Calculated properties

TaPt intermetallic (Cmcm) by N12 (remark: doubtful: it includes the strain energy of another functional's geometry) → heat of formation -0.51 eV per atom
R-Nb2O5 (C2/m), (010) face, film thickness 9.6 Å by HSE06 → specific surface energy 0.82 J/m^2
TeO3 (R-3c), substitutional Se impurity at the Te site, substitution level 1/8 by GW (G0W0@r2SCAN) → computed largest energy gap near the Fermi level 2.972 eV, computed energy separation between the highest filled and lowest empty states 2.972 eV; vs experimental value: undoped TeO3 (VF3-type rhombohedral (phase I, beta-TeO3), R-3c): band gap = 3.25 eV (powder)
Sc3O (R-3c), (10-10) surface, 8.1 Å film by LDA → vacuum work function 3.07 eV
Ga3AlP3As (Pm), substitutional Ge impurity at the Al site, substitution level 1/4 by HSE06 → computed largest energy gap near the Fermi level 1.613 eV, computed energy separation between the highest filled and lowest empty states 0.000 eV
Mg2Cd2S3Te (P3m1) by PET-OMat-S (machine-learned potential) → lowest zone-center optical phonon frequency (negative if imaginary) 34.91 cm-1
Zr8Au intermetallic (I4/mmm), (101) face, film thickness 11.6 Å by r2SCAN → ⟨dNN⟩ 2.940 Å, slab thickness between the outermost nuclei 10.44 Å, shortest interatomic contact 2.823 Å
U2SiGeO7N (P1), dopants close together by HSE06 → computed energy separation between the highest filled and lowest empty states 0.985 eV, net μ_spin per cell 6 μB, maximum spin magnetic moment on a single atom 1.638 μB
In3GaAl4N6P2 (Cm) by r2SCAN (remark: doubtful: the gap is so narrow that the bands may be crossed or inverted) → computed bandgap 0.09 eV
Hf15Te11Br (Cm) by PBEsol → D(E) averaged from about 0.4 eV below to about 0.4 eV above EF 0.526 states/eV per atom
CrRuIr6 (P4/mmm) by PBEsol+DMFT → largest local d moment surviving at long times in the paramagnet 1.062 μB, maximum instantaneous local moment of a d shell 2.314 μB
Sc2SiO5 (I41/amd) by MACE-MPA-0 (machine-learned potential) → compression modulus 156 GPa
TaPt5 intermetallic, (110) thin film, around 14 Å thick, {311} surface in the parent cubic setting, substitutional Rh on the outermost Pt sites by HISS → D(E) averaged from about 0.2 eV below to about 0.2 eV above EF 0.456 states/eV per atom
TiMoMn4 (F-43m) by AM05 → D(E) averaged from about 0.4 eV below to about 0.4 eV above EF 1.447 states/eV per atom
SiS, two-dimensional structure by PBEsol → electron affinity χ 4.79 eV
Ag4In5 intermetallic (C2/m), substitutional Ga impurity at the In site (10-fold site), substitution level 1/15 by PBEsol → D(E) averaged from about 0.4 eV below to about 0.4 eV above EF 0.306 states/eV per atom
SnGe15 (Amm2) by r2SCAN → computed energy separation between the highest filled and lowest empty states 0.086 eV
IrCoGa2 intermetallic (P4/mmm), (110) face, film thickness 4.2 Å by r2SCAN → ⟨dNN⟩ 2.533 Å, slab thickness between the outermost nuclei 2.405 Å, shortest interatomic contact 2.528 Å
In4Al4PAs7 (R3m), neutral As vacancy defect (site 5 of 7), 48-atom cell, chemical potentials of the pure elements by HSE06 (remark: doubtful: it includes the strain energy of another functional's geometry) → ΔEf 2.93 eV
WSTe (P-6m2), As substituting for Te, 1 in 8 by rev-vdW-DF2 → substitutional energy 0.09 eV
ordered In0.4Al0.6As (Cm), (010) face, film thickness 6.2 Å by HISS → computed bandgap 1.27 eV
NiCu3Al2 (P3m1), Pt substituting for Ni (next to 6 Cu and 6 Ni), 25% Pt by HSE06 (remark: doubtful) → maximum spin magnetic moment on a single atom 1.185 μB
Mg2Pd5Ag4Au intermetallic (Cm) by PBEsol → mean atomic volume 15.7 Å³ per atom
ordered Rb0.75K0.25H (Pm-3m) by r2SCAN → a 5.929 Å